Computed values

Calculations on SrHOCl (space group P63mc) (+2.25% biaxial strain in the (11-20) plane) with PBEsol (remark: doubtful) yield a m<sub>h</sub>* (harmonic average over directions) of 1.774 mₑ.
With TM, we obtain for BaTaO<sub>3</sub> (space group #221) a DOS near E<sub>F</sub> (about ±0.2 eV) of 0.240 states/eV per atom.
With HSE06, we obtain for Y<sub>2</sub>AuCu (space group #225) (remark: doubtful: it includes the strain energy of another functional's geometry) a formation energy from the elements of -0.6 eV/atom.
Calculations on In<sub>3</sub>B<sub>2</sub>N<sub>5</sub> (space group #12) with r²SCAN yield a density of 6.071 g/cm³, a ⟨d<sub>NN</sub>⟩ of 1.844 Å, a length of lattice vector a of 12.62 Å, a cell length b of 3.011 Å, a c-axis length of 8.464 Å and a conventional unit cell angle β of 132.1 °.
With LDA, we obtain for Te2Se (space group P-3m1) an average volume per atom of 27 Å³ per atom.
With LAK, we obtain for WIr<sub>3</sub> (space group #221) an average volume per atom of 15 Å³ per atom. Experiment gives WIr3 (P63/mmc) a volume of 14.35 Å³/atom (diffraction).
With HSE06, we obtain for TaV<sub>3</sub>Co<sub>4</sub>Ge<sub>4</sub> (space group #6) a DOS near E<sub>F</sub> (about ±0.4 eV) of 0.295 states/eV per atom.
Calculations on TaW<sub>4</sub>MoAs<sub>6</sub> (space group #156) with r²SCAN yield a formation energy from the elements of 0.4 eV/atom.
Calculations on NaSrSb (space group P63/mmc) (+0.5% uniaxial strain along [1-100]) with TPSSh yield a calculated minimum vertical band gap of 0.328 eV, an energy relative to the unstrained structure of 0.027 meV atom⁻¹ and a stress along the uniaxial loading direction (positive for tension) of 0.075 GPa.
Calculations on SrAl<sub>2</sub>PtO<sub>6</sub> (space group #148) with r²SCAN yield a threshold energy for strong absorption (10 per micrometer) of 4.526 eV, a spectral reflectance at 589 nm of 11.75 %, a n(589 nm) of 2.043, an extinction coefficient at 589 nm of 0.000, a n(193 nm) of 1.154 and an extinction coefficient at 193 nm of 1.594.
Calculations on Pb<sub>2</sub>LaBiO<sub>6</sub> (space group #12) (with the lattice vectors of Ba<sub>2</sub>LaBiO<sub>6</sub>) with SevenNet-0 (machine-learned potential) yield a Voigt–Reuss–Hill shear modulus of 28.96 GPa, a Young's modulus (Voigt–Reuss–Hill average) of 77.32 GPa, a Poisson's ratio (Hill) of 0.335, a polycrystalline longitudinal sound velocity of 3.797 km/s, a transverse elastic wave velocity in the polycrystal of 1.891 km/s and a Debye temperature Θ<sub>D</sub> from the average sound velocity of 242.8 K.
With HSE03, we obtain for Ni5Co2Sn (space group I4/mmm) a magnetic moment per atom of 0.9 μB per atom.
Calculations on wurtzite-derived Zn<sub>2</sub>PN<sub>3</sub> with vdW-DF3-opt2 (remark: doubtful: it includes the strain energy of another functional's geometry) yield a formation energy from the elements of -0.5 eV/atom.
Calculations on Mo<sub>6</sub>SnSi (space group #123) with HSE06 yield a bulk modulus K of 246 GPa.
With HSE06, we obtain for FeSi-type RuSi (space group P213) (+1.6% uniaxial strain along [110]) a calculated minimum vertical band gap of 0.846 eV, an energy relative to the unstrained structure of 3.417 meV atom⁻¹ and a stress along the uniaxial loading direction (positive for tension) of 5.283 GPa. Measurements on unstrained RuSi (P213) find a band gap of 0.31 eV (activated resistivity).
With HSE06+D3, we obtain for GeCl<sub>3</sub> (space group #148) (at p = 1 GPa) an average volume per atom of 29 Å³ per atom.
With r²SCAN, we obtain for Nb<sub>2</sub>CoIrPt<sub>8</sub> (space group #115) (remark: doubtful: the run may have ended in a false, metastable or unconverged electronic or spin state) a formation energy from the elements of -0.1 eV/atom.
Calculations on NpFe<sub>2</sub>Si<sub>2</sub> (space group #139) (biaxially strained by +4.5% in the (001) plane) with MACE-MPA-0 (machine-learned potential) yield an energy relative to the unstrained structure of 37.30 meV atom⁻¹ and a mean in-plane stress σ<sub>∥</sub> (positive = tensile) of 8.814 GPa.
With rev-vdW-DF2, we obtain for Hf<sub>2</sub>Zr<sub>2</sub>NbS<sub>10</sub> (space group #156) a DOS near E<sub>F</sub> (about ±0.4 eV) of 0.214 states/eV per atom.
With TASK, we obtain for CdCu<sub>2</sub>ZnO<sub>4</sub> (space group #47) a DOS near E<sub>F</sub> (about ±0.2 eV) of 0.406 states/eV per atom.
Calculations on Ni3AgSn2Sb (space group Cm) with HSE06 yield a bulk modulus K of 105 GPa.
Calculations on Mn<sub>2</sub>Ta<sub>5</sub> (space group #139) with MACE-MPA-0 (machine-learned potential) yield a bulk modulus K of 201 GPa.
With PBEsol, we obtain for Ba2Fe13O22 (space group Cmce) a magnetic moment per atom of 0.7 μB per atom.
With r²SCAN, we obtain for NbCrMo4 (space group Cmmm) a bulk modulus K of 250 GPa.
Calculations on Zn<sub>2</sub>SnGeAsSb<sub>3</sub> (space group #1) with PBEsol yield an average volume per atom of 28 Å³ per atom.
With PBEsol, we obtain for monoclinic NbTe2 (space group C2/m) an average volume per atom of 25 Å³ per atom. As measured, NbTe2 (C2/m) has a volume of 26.20 Å³/atom (diffraction).
Calculations on Hg<sub>2</sub>Al<sub>3</sub> (space group #164) with rMS-RPBEl yield a DOS near E<sub>F</sub> (about ±0.2 eV) of 0.352 states/eV per atom.
Calculations on Hf<sub>3</sub>Ta<sub>2</sub>WN<sub>6</sub> (space group #156) (under uniaxial strain of +3% in the [11-20] direction) with LDA yield a DOS near E<sub>F</sub> (about ±0.4 eV) of 0.341 states/eV per atom.
Calculations on Ti₂NbSiGe₅ (space group C2, No. 5) with PBEsol yield a DOS near E<sub>F</sub> (about ±0.2 eV) of 0.332 states/eV per atom.
Calculations on KCdCO<sub>3</sub>H (space group #187) (with the lattice vectors of KCdCO<sub>3</sub>F) with PBE0 yield a calculated energy band gap of 3.2 eV.
With r2SCAN+D3(BJ), we obtain for HfZrPtS3Se3 (space group Cm) a threshold energy for strong absorption (10 per micrometer) of 1.542 eV, a spectral reflectance at 589 nm of 40.00 %, a n(589 nm) of 4.008, a n(193 nm) of 1.967 and an extinction coefficient at 193 nm of 1.755.
With HSEsol, we obtain for L12 PtNi<sub>3</sub> (FM ordering) a DOS near E<sub>F</sub> (about ±0.4 eV) of 0.583 states/eV per atom, a spin polarization around the Fermi energy of -65.15 % and a maximum spin magnetic moment on a single atom of 1.032 μB.